Volume, by material and method

TlInSiS4 (Pnma): calculated: r2SCAN+rVV10 26.42 Å³/atom | experiment: 26.02 Å³/atom (diffraction)
Dy2Mn3Cu9P7 (P-6): calculated: r2SCAN meta-GGA 14.1 Å³/atom | experiment: 14.34 Å³/atom (173 K, diffraction)
C14H24FeKN8 (I4/m): calculated: r2SCAN+rVV10 9.33 Å³/atom | experiment: 9.90 Å³/atom (298 K, diffraction)
Ag2Cr2O7 (P-1): calculated: r2SCAN+rVV10 12.77 Å³/atom; r2SCAN meta-GGA 13.27 Å³/atom; r2SCAN+U 13.74 Å³/atom | experiment: 13.74 Å³/atom (diffraction)
gamma-NH4Br (P4/nmm): calculated: DFT-LDA 9.906 Å³/atom; HSE06+D3 11.21 Å³/atom; vdW-DF2 11.85 Å³/atom; PBEsol+D3 9.87 Å³/atom; r2SCAN+D3(BJ) 10.7 Å³/atom; SevenNet-l3i5+D3(BJ) (machine-learned potential) 10.98 Å³/atom; PET-MAD-S 1.6+D3(BJ) (machine-learned potential) 10.94 Å³/atom; PET-OMat-S+D3(BJ) (machine-learned potential) 10.85 Å³/atom | experiment: 11.70 Å³/atom (diffraction)
C10H16Cl4N6Pd (P-1): calculated: r2SCAN+rVV10 10.61 Å³/atom | experiment: 11.10 Å³/atom (110 K, diffraction)
cubic NaSbO3 (Fd-3m): calculated: DFT (PBEsol) 13.61 Å³/atom; r2SCAN meta-GGA 13.5 Å³/atom; DFT (PBE) 14.02 Å³/atom; r2SCAN+rVV10 13.41 Å³/atom | experiment: 13.27 Å³/atom (diffraction)
C18H10BrFNNiS10 (P1): calculated: r2SCAN+rVV10 14.25 Å³/atom | experiment: 14.88 Å³/atom (296 K, diffraction)
BeF2 (R-3m): calculated: r2SCAN+rVV10 19.42 Å³/atom | experiment: 19.94 Å³/atom (diffraction)
Ca7Rh20B14 (Fmmm): calculated: r2SCAN meta-GGA 13.16 Å³/atom | experiment: 13.16 Å³/atom (diffraction)
YCuSi (P63/mmc): calculated: DFT (PBEsol) 18.02 Å³/atom; the RPA on the volume (on r2SCAN's orbitals) 18.38 Å³/atom; DFT (PBE) 18.71 Å³/atom; r2SCAN+rVV10 18.43 Å³/atom; rev-vdW-DF2 18.54 Å³/atom; r2SCAN meta-GGA 18.61 Å³/atom; HSE06 hybrid DFT 18.65 Å³/atom; DFT-LDA 17.52 Å³/atom | experiment: 18.49 Å³/atom (diffraction)
TlPO4 (Cmcm): calculated: HSE06 hybrid DFT 13.24 Å³/atom; r2SCAN meta-GGA 13.12 Å³/atom; DFT (PBE) 13.81 Å³/atom; DFT (PBEsol) 13.16 Å³/atom; PET-OMAD-S (machine-learned potential) 13.25 Å³/atom; r2SCAN+rVV10 12.86 Å³/atom; SOGGA11 14.63 Å³/atom | experiment: 12.73 Å³/atom (diffraction)